We ran r2SCAN+D3(BJ) on Ta₃VSe₁₀ [Pm] and found that its calculated electronic band gap is 0.6 eV.
We ran LAK on molybdenum substituting for manganese in MnGa₂ [P4/mmm] (25% Mo) and found that its mean density of states in a window of roughly ±0.4 eV centred on EF is 0.355 states/eV per atom, its degree of spin polarisation around EF is -30.57 %, its net spin magnetic moment per cell is 8.677 μ_B and its largest atomic spin magnetic moment is 3.498 μ_B.
We ran LDA on cobalt digermanide (CoGe₂) [Fm3̄m] and found that its calculated electronic band gap is 0.0 eV. As measured, CoGe2 (phase not stated) has a band gap of 0 eV (metallic, no gap).
We ran BEEF-vdW on CaZnP(110) [C2/m] (7.4 Å film) and found that its EA is 3.9 eV.
When cobalt substituting for copper in IrCuAl₆ [P4/mmm] (1 in 4) is calculated with r2SCAN, the mean density of states in a window of roughly ±0.4 eV centred on EF is 0.377 states/eV per atom.
When Ta₇Rh₆ [R3̄m] is calculated with PBEsol, the minimum optical phonon frequency ω_min at the Γ point (imaginary modes negative) is 57.46 cm^-1.
We ran r2SCAN on Ba₃Sr [P6̄m2] and found that its calculated electronic band gap is 0.0 eV.
When Ca₆Mg₂O [Fm3̄m] is calculated with mBEEF (remark: doubtful: it includes the strain energy of another functional's geometry), the E_f is -0.7 eV per atom.
When SrHN(110) [Pnma] (10.4 Å film) is calculated with r2SCAN+D4, the EA is 1.3 eV.
We ran r2SCAN on TaNb3Ru2 [Amm2] and found that its E_f is -0.3 eV per atom.
When a neutral platinum-site vacancy in Pt₂CuGa₃ [R3̄c] (24-atom cell) is calculated with PBEsol, the mean density of states in a window of roughly ±0.4 eV centred on EF is 0.375 states/eV per atom.
We ran LDA+U on nitrogen substituting for oxygen in SrCu₂O₂ [I4₁/amd] (25% N) and found that its calculated largest energy gap near the Fermi level is 1.406 eV and its calculated energy separation between the highest filled and lowest empty states is 0.000 eV. When undoped SrCu2O2 (I41/amd) is measured, the band gap is 3.3 eV.
We ran PBEsol on a neutral scandium-on-tellurium antisite defect (site 1 of 3) in Sc₅SiTe₅ [P1̄] (33-atom cell) and found that its mean density of states in a window of roughly ±0.4 eV centred on EF is 0.471 states/eV per atom.
When Mg₂Cd₂S₃Se [Amm2] is calculated with PBEsol, the ε(0) is 8.
We ran r2SCAN on MgCd7Te8 [I-42m] and found that its lattice constant a is 6.549 Å and its unit-cell parameter c is 26.16 Å.
We ran PBEsol on V₅Sn(100) [Cmmm] (4.3 Å film) and found that its electron work function is 4.7 eV.